Formula  Space group  System  experiment  Method  Remark  Result
orthorhombic TaVZr$_{2}$Si$_{4}$  No. 47  under 2.5 GPa pressure  -  PBE  -  density of states within about 0.2 eV of the Fermi level 0.473 states/eV per atom
Sr2HfNbO6  P4/mmm  +2.25% uniaxial strain along [110]  -  PBE  -  volume 14.0 Å³/atom
hexagonal SiC  No. 187  -  -  PBE  -  density of states within about 0.2 eV of the Fermi level 0.285 states/eV per atom; mean Fermi velocity 10.74 10⁵ m/s
monoclinic Mg$_{3}$CdZn$_{4}$O$_{8}$  No. 6  -  -  PBE  -  formation energy -1.81 eV/atom
rhombohedral BaLa$_{2}$TiO$_{6}$  No. 155  -  -  r2SCAN  -  calculated smallest direct gap 2.618 eV
δ-GaSe  P63mc  -  GaSe (P63mc): band gap 2.3 eV (film, 3 layers, 77 K, scanning tunnelling spectroscopy)  HSE06@PBE  -  calculated smallest direct gap 1.546 eV
monoclinic CoAl  No. 8  +2% biaxial strain in (010), no Poisson relaxation  -  SevenNet-0 (machine-learned potential)  -  energy relative to the unstrained cell 9.455 meV/atom; mean in-plane stress, positive in tension 5.976 GPa
tetragonal Na$_{4}$SnS$_{4}$  No. 114  -  -  HSE06@PBE  -  calculated smallest direct gap 3.044 eV
FeAlNP  P3m1  -  -  PW91  not the ground state  net magnetic moment 0.92 μB/atom
HfZr4CN4  R-3m  +1% biaxial strain in the (11-20) plane  -  LDA  -  volume 11.9 Å³/atom
cubic BaCl2  Fm-3m  -  -  PBEsol  doubtful  mean electron effective mass 0.39 m_e
orthorhombic MnCoPdNi  No. 25  -2% (001) biaxial strain  -  LDA  doubtful  volume 11.2 Å³/atom
monoclinic CdP$_{2}$  No. 14  -  -  PBE+D3  -  mean electron effective mass 0.23 m_e
LaTiAsO6  P312  -  -  PBE  -  calculated band gap 2.57 eV
FeCoNi2  Pmm2  +0.5% uniaxial strain along [001]  -  MACE-MPA-0 (machine-learned potential)  -  volume 11.2 Å³/atom
rhombohedral InAuP$_{2}$  No. 160  -  -  PBEsol  -  density 6.768 g/cm³; mean distance to the nearest neighbour 2.431 Å; lattice constant a 4.014 Å; lattice constant c 19.71 Å; mean distance from the Au site to its 4 nearest neighbours 2.406 Å